We ran PBEsol on tetragonal Au2CuTe4Ti [I-42m] and found that its atomic volume is 28.3 Å^3/atom.

When orthorhombic LaYO3 (lanthanum yttriate) [Imma] is calculated with MACE-MPA-0 (machine-learned potential), the atomic volume is 15.8 Å^3/atom.

When Heusler NbCo2Al [Fm-3m] (-1% uniaxial strain along [001]) is calculated with r2SCAN, the atomic volume is 13.1 Å^3/atom.

When tetragonal Sr2PbO4 (strontium orthoplumbate) [I4/mmm] is calculated with revTPSS, the atomic volume is 16.6 Å^3/atom. Experimentally, Sr2PbO4 (Pbam) has a volume of 15.47 Å³/atom (diffraction).

We ran PBEsol on rhombohedral Gd3OZn [R-3m] and found that its atomic volume is 20.9 Å^3/atom.

When cubic Cu5O8 [F-43m] is calculated with r2SCAN+rVV10 (remark: doubtful), the atomic volume is 10.3 Å^3/atom.

We ran MACE-MPA-0 (machine-learned potential) on orthorhombic Si8TaW3 [Cmmm] and found that its atomic volume is 13.7 Å^3/atom.

When Cu5AgSe [P4/mmm] is calculated with PBEsol, the atomic volume is 13.9 Å^3/atom.

When monoclinic Pb5SSe5 [C2/m] is calculated with r2SCAN, the atomic volume is 29.5 Å^3/atom.

When trigonal Mo2S2Se4Ti [P3m1] is calculated with r2SCAN+D3(BJ), the atomic volume is 20.5 Å^3/atom.

When monoclinic Al2Ga3N3P2 [Cm] is calculated with r2SCAN, the atomic volume is 14.2 Å^3/atom.

When trigonal Al4AsIn2N5 [P3m1] is calculated with r2SCAN, the atomic volume is 13.7 Å^3/atom.

We ran PET-OMAD-S (machine-learned potential) on orthorhombic Al6Mn (-1.5% uniaxial strain parallel to [001]) and found that its atomic volume is 14.9 Å^3/atom.

We ran PBEsol on orthorhombic Au2BaCu2Mg6 [Amm2] and found that its atomic volume is 20.7 Å^3/atom.

We ran r2SCAN on Mg4Pd3In [P4/mmm] and found that its atomic volume is 17.1 Å^3/atom.

When Au2CuSn4 [C2/m] (at 1.5 GPa) is calculated with PET-OMAD-S (machine-learned potential), the atomic volume is 21.6 Å^3/atom.

We ran PBEsol on rhombohedral AlHgSSb [R3m] and found that its atomic volume is 27.2 Å^3/atom.

When MnMoP2 [P63/mmc] is calculated with HSE06 (remark: doubtful), the atomic volume is 14.2 Å^3/atom.

When monoclinic ordered Mg0.25Zn0.75O [Cm] is calculated with rigid-ion Morse (force field), the atomic volume is 11.7 Å^3/atom.

We ran r2SCAN on MnP-type vanadium(II) sulfide and found that its atomic volume is 13.5 Å^3/atom. In the lab, it shows a volume of 14.11 Å³/atom (diffraction).

When orthorhombic CsGaSe2 [Immm] (under an applied pressure of 8 GPa) is calculated with LDA, the atomic volume is 24.6 Å^3/atom.

When monoclinic Co3Ge4Ir [C2/m] is calculated with r2SCAN+rVV10, the atomic volume is 13.6 Å^3/atom.

When orthorhombic AlCoCuNi [Pmmm] is calculated with HSEsol (remark: doubtful), the atomic volume is 11.6 Å^3/atom.

We ran M06-SX on trigonal Ac2Cl2SeTe [P-3m1] and found that its atomic volume is 30.1 Å^3/atom.

When V2C [P-3m1] is calculated with GFN1-xTB (tight binding), the atomic volume is 10.9 Å^3/atom. In experiments on V2C (Pbcn), the volume is 10.99 Å³/atom (diffraction).

When CsCN [R3m] is calculated with BEEF-vdW, the atomic volume is 28.1 Å^3/atom.

We ran PBEsol on B6NP4As [P3m1] (at 2.5 GPa) and found that its atomic volume is 10.8 Å^3/atom.

When tetragonal CrPt6Sn [P4/mmm] is calculated with MS1, the atomic volume is 15.1 Å^3/atom.

We ran r2SCAN on cubic F6SnTl2 [Fm-3m] and found that its atomic volume is 18.0 Å^3/atom.

We ran MACE-MPA-0 (machine-learned potential) on tetragonal InIr2U2 [P4/mbm] and found that its atomic volume is 20.9 Å^3/atom.

When hexagonal InSb (indium monoantimonide) [P-6m2] is calculated with HSE06, the atomic volume is 27.0 Å^3/atom. As measured, InSb (F-43m) has a volume of 34.12 Å³/atom (diffraction).

When tetragonal MoPdPtSi3 [P4mm] (under an applied pressure of 20 GPa) is calculated with r2SCAN, the atomic volume is 12.9 Å^3/atom.